DFT results

When Sc6Al3GaN10 (Amm2) is calculated with PET-OMAD-S (machine-learned potential), the volume is 10.3 Å³/atom.

We ran PBE+D3 on ordered GaAs<sub>0.75</sub>P<sub>0.25</sub> (P-43m, cubic) and found that its polycrystalline transverse sound velocity is 3.035 km s⁻¹ and its Θ<sub>D</sub> (elastic) is 353.2 K.

When AlSb (100) (I-4m2, tetragonal) (5.5 Å film) is calculated with LDA (remark: doubtful: it includes the strain energy of another functional's geometry), the surface energy γ is 0.43 J/m².

When La<sub>2</sub>Ni<sub>2</sub>I (11-20) (P-6m2, hexagonal) (6.1 Å film) is calculated with PBEsol, the DOS near E<sub>F</sub> (about ±0.2 eV) is 1.047 states/eV per atom.

When PbBr<sub>2</sub> (P6<sub>3</sub>mc, hexagonal) is calculated with rVV10, the hole effective mass m<sub>h</sub>* harmonically averaged over directions is 0.752 m₀.

When L12 Pd<sub>3</sub>Au is calculated with PET-OMAD-S (machine-learned potential), the bulk modulus B<sub>0</sub> is 173 GPa.

We ran SevenNet-l3i5 (machine-learned potential) on MnFeNi (P3m1, trigonal) and found that its Hill shear modulus is 113.0 GPa, its E<sub>VRH</sub> is 287.2 GPa, its C<sub>11</sub> is 362.4 GPa, its C<sub>12</sub> is 126.6 GPa, its C<sub>13</sub> is 103.2 GPa and its C<sub>33</sub> is 494.5 GPa. Experiment gives MnFeNi (alloy, Fm-3m) a shear modulus of 76.1 GPa (293 K).

When AgInSn (Cm, monoclinic) is calculated with PET-OMat-S (machine-learned potential), the lowest Γ-point phonon frequency excluding acoustic modes (imaginary reported as negative) is 34.63 cm-1.

We ran HSE06 on Sb<sub>S</sub> in rock-salt MgS (Fm-3m, cubic) (1 in 27) and found that its total magnetic moment per cell is 1 μB and its largest on-site spin moment is 0.308 μB.

When beta-cristobalite SiO<sub>2</sub> (I-42d, tetragonal) is calculated with r²SCAN, the volume is 15.0 Å³/atom. When SiO2 (P3221) is measured, the volume is 13.03 Å³/atom (diffraction).

We ran PBEsol on Na<sub>3</sub>Li<sub>3</sub>CdBr<sub>8</sub> (C2/m, monoclinic) and found that its average electron effective mass is 0.37 m₀.

We ran WC on InGaO<sub>3</sub> (0001) (R-3, rhombohedral) (4.8 Å film) (remark: doubtful: it includes the strain energy of another functional's geometry) and found that its surface energy γ is 1.31 J/m².

When ordered Cd<sub>0.5</sub>Zn<sub>0.5</sub>Te (11-20) (R3m, rhombohedral) (4.5 Å film) is calculated with HSE06@PBE, the E<sub>vac</sub> − E<sub>CBM</sub> is 3.10 eV.

When neutral V<sub>Te</sub> (site 5 of 6) in InSb<sub>3</sub>Te<sub>6</sub> (Cm, monoclinic) (30-atom cell) is calculated with PBE+D3(BJ), the DOS near E<sub>F</sub> (about ±0.4 eV) is 0.306 states/eV per atom.

When Si<sub>As</sub> in ordered Ga<sub>0.5</sub>Al<sub>0.5</sub>As<sub>0.5</sub>Sb<sub>0.5</sub> (P3m1, trigonal) (11.1% Si) is calculated with PBE, the calculated largest gap near E<sub>F</sub> is 0.331 eV and the calculated ε(lowest unoccupied) − ε(highest occupied) is 0.000 eV.

When Co<sub>5</sub>Ni (001) (P2/m, monoclinic) (18.0 Å film) is calculated with LDA (remark: doubtful: it includes the strain energy of another functional's geometry), the surface energy γ is 2.82 J/m².

When K2RbAu3Sb2 (R3m) is calculated with r²SCAN+D3(BJ), the ΔH<sub>f</sub> is -0.51 eV/atom.

We ran LDA on a neutral Si vacancy (site 3 of 4) in ZrTiSi4 (Amm2) (30-atom cell) and found that its DOS near E<sub>F</sub> (about ±0.4 eV) is 0.307 states/eV per atom.

When ordered GeTe<sub>0.5</sub>S<sub>0.5</sub> (Pm, monoclinic) is calculated with HSE06 (remark: doubtful), the calculated energy gap is 0.77 eV.

We ran r²SCAN on the (010) surface of Hf2ZrWC4 (C2/m) (4.8 Å film) and found that its DOS near E<sub>F</sub> (about ±0.2 eV) is 0.361 states/eV per atom.

When ordered Si<sub>0.875</sub>Ge<sub>0.125</sub> (P-43m, cubic) is calculated with PET-OMat-S (machine-learned potential), the bulk modulus B<sub>0</sub> is 84 GPa.

When GaSbP<sub>6</sub> (11-20) (R3m, rhombohedral) (18.2 Å film) is calculated with PET-OMAD-S (machine-learned potential), the surface energy γ is 0.38 J/m².

We ran PET-OMat-S (machine-learned potential) on Ti2SiGe (P-6m2) and found that its C<sub>44</sub> is 99.92 GPa.

When ordered Zn<sub>0.75</sub>Cd<sub>0.25</sub>O (P-43m, cubic) is calculated with PBE, the volume is 13.4 Å³/atom.